Calculated properties

According to HSE06@PBE, the magnesium tin fluoride MgSnF$_4$ in No. 31 has a calculated band gap of 4.76 eV.
At the SevenNet-l3i5 (machine-learned potential) level, the yttrium carbide YC$_6$ in No. 221 shows an elastic stiffness constant C$_{11}$ of 13.68 GPa, an elastic stiffness constant C$_{12}$ of 290.7 GPa and an elastic stiffness constant C$_{44}$ of -123.3 GPa.
Measurements on InGaO3 (β-Ga2O3 type, C2/m) find a band gap of 3.3 eV (approximate). According to DFT (LDA), the indium gallium oxide InGaO$_3$ in No. 161 has a calculated minimum direct band gap of 1.716 eV.
According to DFT-PBEsol, ordered Ge$_{0.5}$Si$_{0.5}$O$_2$ in No. 20 has an E$_f$ of -2.25 eV atom⁻¹.
According to PET-OMat-S (machine-learned potential), Ba2Ag2CTe in P-6m2 has a minimum optical phonon frequency ω$_{min}$ at the Γ point (imaginary modes negative) of -48.23 cm⁻¹.
According to DFT-r2SCAN, the strontium aluminum titanium oxide SrAl$_2$TiO$_6$ in No. 123 has a direction-averaged hole mass m$_h$ (harmonic mean) of 0.667 m_e.
At the DFT-PBEsol level, Sr2CaF6 in Immm shows a volume of 15.0 Å3/atom.
At the DFT-r2SCAN level, In$_2$NSb in No. 160 (uniaxial [11$\bar{2}$0] strain of -0.75%) shows a mean lateral strain ε$_{lat}$ of 0.245 %.
At the DFT-PBE level, the magnesium nickel gallium silicide Mg$_3$NiGa$_9$Si$_5$ in No. 189 shows a magnetization M of 0.00 μB/atom.
According to SevenNet-0 (machine-learned potential), the manganese cobalt arsenide MnCoAs$_4$ in No. 10 (under biaxial strain of +2% in the (001) plane) has a volume of 15.9 Å3/atom.
When Nb3Si (Pm-3m) is measured, the volume is 18.79 Å³/atom (diffraction). At the DFT-r2SCAN level, A15 Nb$_3$Si shows a volume of 16.5 Å3/atom.
According to PET-OMAD-S (machine-learned potential), ordered Zn$_{0.5}$Hg$_{0.5}$Se$_{0.75}$Te$_{0.25}$ in No. 6 has a volume of 26.8 Å3/atom.
According to PET-MAD-S 1.6 (machine-learned potential), the Fe-Co compound Fe$_2$Co in No. 155 (under biaxial strain of -1.5% in the (0001) plane) has a volume of 9.6 Å3/atom.
According to PBE+U, Co$_3$PO$_4$F$_3$ in No. 146 has an a of 12.01 Å and a c of 4.036 Å.
According to rev-vdW-DF2, the thallium gallium arsenide TlGaAs$_2$ in No. 123 (remark: doubtful: the k-mesh, or the interpolation on it, may be too coarse) has a near-Fermi-level density of states (DOS, window half-width ≈ 0.2 eV) of 0.526 states/eV per atom and a mean carrier speed at the Fermi energy of 6.700 10⁵ m/s.
At the DFT-r2SCAN level, ordered AlAs$_{0.5}$Sb$_{0.5}$ in No. 156 shows a volume of 26.1 Å3/atom.
In the lab, SbBiO4 (C2/c) shows a volume of 12.86 Å³/atom (293 K, diffraction). At the DFT (LDA) level, SbBiO$_4$ in No. 63 shows a volume of 13.4 Å3/atom.
At the DFT-PBE level, ordered K$_{0.5}$Na$_{0.5}$ZnF$_3$ in No. 225 shows a calculated minimum direct band gap of 3.428 eV.
According to HSE03, a sheet of SnSSe has a calculated band gap of 1.48 eV.
As measured, AlSb (F-43m) has a band gap of 1.63 eV (300 K, bulk). According to B3PW91, AlSb in F-43m has a calculated band gap of 2.28 eV.
According to PBE+D3(BJ), ordered Mg$_{0.5}$Zn$_{0.5}$Cl$_2$ in No. 12 (under biaxial strain of +3.6% in the (100) plane) has a ΔE vs. the undeformed cell of 14.12 meV per atom and a mean in-plane stress (negative in compression) of 2.904 GPa.
At the DFT-PBE level, GaBBi$_2$ in No. 156 (under biaxial strain of +1.6% in the (0001) plane) (remark: doubtful) shows a ΔE vs. the undeformed cell of 3.852 meV per atom.
According to DFT-r2SCAN, antiperovskite Fe$_3$GaC (treated as non-magnetic) has a volume of 10.2 Å3/atom.
At the DFT-PBE level, AgAu3Cu2Sn2 in Pm (+3% biaxial strain in the (001) plane, other dimensions held) shows an average nearest-neighbour interatomic distance of 2.750 Å, a d$_{min}$(Ag–first shell) of 2.796 Å and a first-shell Ag bond distance (max.) of 3.100 Å.
According to DFT-PBE, Ga3AlP2As2 in Cm (+1.5% uniaxial strain along [001], other dimensions held) (remark: doubtful) has a static k value of 13.9.
At the DFT-PBE level, ordered SrHf$_{0.5}$Zr$_{0.5}$O$_3$ in No. 38 (12 GPa) shows an a of 8.133 Å, a unit-cell parameter b of 5.750 Å, a c of 5.752 Å, a ρ of 6.679 g cm⁻³, an average nearest-neighbour interatomic distance of 2.177 Å and a d$_{min}$(Zr–first shell) of 2.020 Å.
According to PBE+D3(BJ), ordered Cd$_{0.25}$Zn$_{0.75}$Te in No. 8 (12 GPa) has an electron effective mass of 0.23 m_e.
According to DFT (LDA), the molybdenum vanadium sulfide MoVS$_4$ in No. 164 (uniaxial [1$\bar{1}$00] strain of +1%) has a magnetization M of 0.08 μB/atom.
According to DFT-PBEsol, the hafnium zirconium titanium nitride HfZrTiN$_3$ in No. 12 (under biaxial strain of +0.5% in the (001) plane) has a volume of 10.9 Å3/atom.
According to DFT-PBE, GaH$_2$F in No. 123 has a ρ of 3.202 g cm⁻³, an average nearest-neighbour interatomic distance of 1.787 Å, an a of 3.437 Å, a c of 3.984 Å and a mean bond length between the Ga site and its 4 nearest neighbours of 1.718 Å.
According to DFT-r2SCAN, the scandium indium aluminum nitride Sc$_2$InAl$_3$N$_6$ in No. 8 (under biaxial strain of -3% in the (001) plane) has a volume of 9.9 Å3/atom.
At the DFT (LDA) level, Ti3MoSi3Ge in Pmm2 (-1.2% biaxial strain in the (001) plane) shows a near-Fermi-level density of states (DOS, window half-width ≈ 0.2 eV) of 0.639 states/eV per atom.